crystal	space group	system	observed	functional	computed band gap [eV]
YAG (Y3Al5O12)	Ia-3d	on the r2SCAN structure	band gap 6.5 eV (garnet, 298 K)	CAM-B3LYP	9.6
cubic BAs	F-43m	on the r2SCAN structure	band gap 1.82 eV (cubic (zinc blende), single crystal, 300 K, UV-visible absorption)	B3LYP	2.5